Task: estimate the HSE06 with spin-orbit coupling result for rock salt sodium bromide (Fm-3m) (geometry from r2SCAN plus rVV10 nonlocal correlation).
Answer: calculated minimum direct band gap 5.31 eV
When NaBr (Fm-3m) is measured, the band gap is 7.7 eV (single crystal).

Q: What does HSE06, corrected for spin-orbit coupling give for CsBa2SnS4Cl (P2_1/c)?
A: The calculated band gap is 3.74 eV.
Experimentally, CsBa2SnS4Cl (α, monoclinic) has a band gap of 2.6 eV.

Q: What does DFT-PBE give for Gd3Ga5O12 (Ia-3d)?
A: The mean atomic volume is 12.3 Å³/atom.
Experimentally, Gd3Ga5O12 (Ia-3d) has a volume of 11.87 Å³/atom (diffraction).

Q: What does MS2 give for Ti2AlC MAX phase (P63/mmc) (remark: without LO-TO splitting)?
A: The highest-frequency Γ mode without LO–TO splitting is 660 1/cm.